Simulation summary

Calculations on SnInCuS<sub>4</sub> thiospinel (Imma) with r2SCAN yield a magnetization M of 0.0 μ_B/atom.
Calculations on Cs2UHfTe6 (Fm-3m) with r²SCAN+rVV10 yield a magnetization M of 0.0 μ_B/atom.
Calculations on Ta<sub>2</sub>PbO<sub>6</sub> (C2/c) with PBE yield a magnetization M of 0.0 μ_B/atom.
With r2SCAN, we obtain for MnCaAs (P4/nmm) a magnetization M of 1.3 μ_B/atom.
With r2SCAN, we obtain for PbCuPd<sub>6</sub> (P4/mmm) a magnetization M of 0.0 μ_B/atom.
Calculations on OsNiSi (P-62m) with r2SCAN yield a magnetization M of 0.0 μ_B/atom.
With PBE, we obtain for YCo2B6 (Pmma) a magnetization M of 0.0 μ_B/atom.
With r²SCAN+U, we obtain for Al<sub>2</sub>NiGeO<sub>6</sub> (R3) (remark: the magnetic order is undecided) a magnetization M of 0.2 μ_B/atom.
Calculations on BiPb<sub>3</sub>KO<sub>5</sub> (P4/nmm) with r²SCAN+rVV10 yield a magnetization M of 0.0 μ_B/atom.
With r²SCAN+rVV10, we obtain for Tl₂AuInSe₄ (I4/mcm) a magnetization M of 0.0 μ_B/atom.
With PBEsol, we obtain for TcNaO<sub>3</sub> (Pnma) a magnetization M of 0.0 μ_B/atom.
With r2SCAN, we obtain for TcPb<sub>2</sub>O<sub>4</sub> (P4<sub>2</sub>/mbc) a magnetization M of 0.0 μ_B/atom.
With r2SCAN, we obtain for AlFeMnV (F-43m) a magnetization M of 1.0 μ_B/atom. In experiments on it, the saturation moment per atom is 0.21 μB (quaternary Heusler with Fe/Mn disorder, 3 K, isothermal magnetization).
With r²SCAN+rVV10, we obtain for Si<sub>4</sub>As<sub>2</sub>O<sub>11</sub> (Cm) a magnetization M of 0.0 μ_B/atom.
With PBE, we obtain for Ni<sub>2</sub>U (P6<sub>3</sub>/mmc) a magnetization M of 0.5 μ_B/atom. Measurements on it find a saturation moment per atom of 0.0433 μB (hexagonal Laves).
Calculations on NiCr<sub>3</sub>Zr<sub>2</sub> (Cmcm) with r²SCAN+rVV10 yield a magnetization M of 0.4 μ_B/atom.
With r2SCAN, we obtain for AuScSi (P-6m2) a magnetization M of 0.0 μ_B/atom.
With PBE, we obtain for hexagonal AlPdY (P-62m) a magnetization M of 0.0 μ_B/atom.
Calculations on FeCuRbS<sub>2</sub> (I-4m2) with r²SCAN+rVV10 yield a magnetization M of 0.0 μ_B/atom.
Calculations on AgFe2F7 (Cmc21) with r²SCAN+U yield a magnetization M of 0.0 μ_B/atom.
Calculations on ordered Cs<sub>0.5</sub>Na<sub>0.5</sub>FeO<sub>2</sub> (R-3) with r²SCAN+U yield a magnetization M of 0.0 μ_B/atom.
With HSE06, we obtain for ordered Na<sub>0.5</sub>Li<sub>0.5</sub>CuTe (P4mm) a magnetization M of 0.0 μ_B/atom.
With r²SCAN+rVV10, we obtain for Au<sub>2</sub>BaO<sub>4</sub> (I4<sub>1</sub>/a) a magnetization M of 0.0 μ_B/atom.
With r²SCAN+rVV10, we obtain for PtHgSe<sub>3</sub> (P-31c) a magnetization M of 0.0 μ_B/atom.
With r²SCAN+rVV10, we obtain for Cu<sub>3</sub>TeS<sub>3</sub>Cl (R3m) a magnetization M of 0.0 μ_B/atom.
Calculations on PbCs<sub>2</sub>F<sub>6</sub> (Fm-3m) with r²SCAN+rVV10 yield a magnetization M of 0.0 μ_B/atom.
With r²SCAN+D4, we obtain for Al3O3N (Imm2) a magnetization M of 0.0 μ_B/atom.
Calculations on NaReO4 (I41/a) with r2SCAN yield a magnetization M of 0.0 μ_B/atom.
Calculations on Mo<sub>3</sub>TlTe<sub>3</sub> (P6<sub>3</sub>/m) with r²SCAN+rVV10 yield a magnetization M of 0.0 μ_B/atom.
Calculations on CrLiK<sub>2</sub>F<sub>6</sub> (Fm-3m) with r²SCAN+U yield a magnetization M of 0.0 μ_B/atom.
With r2SCAN, we obtain for CoNiSe<sub>2</sub> (P-4m2) a magnetization M of 0.0 μ_B/atom.
With r²SCAN+rVV10, we obtain for ordered BaAs<sub>0.5</sub>P<sub>2.5</sub> (P1) a magnetization M of 0.0 μ_B/atom.